Formula; Space group; Theory; Mean atomic volume [Å^3/atom]; experiment
Ba3MoO6 (barium molybdenum oxide); R-3, rhombohedral; PET-MAD-S 1.6+D3(BJ) (machine-learned potential); 18.2; -
Nb4W2Mo3 intermetallic; P-3m1, trigonal; MACE-MPA-0 (machine-learned potential); 16.8; -
ordered HfSe1.25S0.75; Pm, monoclinic; rVV10; 25.0; -
ZrTi2Pt3Si3 (zirconium titanium platinum silicide); P3m1, trigonal; r2SCAN meta-GGA; 17.6; -
Sc2CuGa2 intermetallic; C2/m, monoclinic; r2SCAN meta-GGA; 17.8; -
BiInO3 (bismuth indate); Pnma, orthorhombic; SevenNet-0 (machine-learned potential); 14.3; volume 13.99 Å³/atom (diffraction)
LaFeF6 (lanthanum iron fluoride); Fm-3m, cubic; GGA-PBEsol; 19.2; -
Pb2SnSe3; C2/m; PET-OMAD-S (machine-learned potential); 27.7; -